First-principles data

[DFT-LDA] mitrofanovite Pt₃Te₄, +0.8% biaxial strain in the (0001) plane: volume = 23.1 Å³ per atom [lab value: unstrained Pt3Te4 (R-3m): volume 23.21 Å³/atom (diffraction)]
[PET-OMat-S (machine-learned potential)] Sn₆As₃I₂Cl (#12), at 0.5 GPa: volume = 30.1 Å³ per atom
[GGA-PBE] ordered Hf₀.₅Zr₀.₅O₂ (#59), +0.8% biaxial strain in the (001) plane (remark: doubtful): hole mass (harmonic mean over directions) = 1.492 m_e
[GGA-PBEsol] Pb₂Cd₂SnTe₅ (#160), -0.75% biaxial strain in the (0001) plane: energy relative to the unstrained cell = 0.781 meV/atom, mean in-plane stress, positive in tension = -0.512 GPa
[r2SCAN0] TiSnS3Se (P3m1) (remark: doubtful: the step to a band edge, which was taken from another method's bands, may not hold here): calculated smallest direct gap = 1.746 eV
[WC] ordered CuGa₀.₅Al₀.₅O₂ (#164) (remark: doubtful): hole mass (harmonic mean over directions) = 4.112 m_e
[optB88-vdW] ordered TiTa₀.₅Nb₀.₅Si₄ (#8), +1% uniaxial strain along [001], other dimensions held: density of states within about 0.4 eV of the Fermi level = 0.402 states/eV per atom
[revPBE+D3(BJ)] InS (#12), -1% biaxial strain in the (001) plane: energy relative to the unstrained cell = 1.310 meV/atom, mean in-plane stress, positive in tension = -0.964 GPa
[PBE+U] Mn₂CrAs₂O₉ (#45): volume = 15.7 Å³ per atom
[PBEsol+D3(BJ)] AlB₃N₄ (#44), at 1 GPa: volume = 9.0 Å³ per atom
[r²SCAN] W₄VN₅ (#87): net moment = 0.24 μB per atom
[GGA-PBEsol] La2ScAlO6 (P4/mmm), at 3 GPa: change in volume = -1.533 %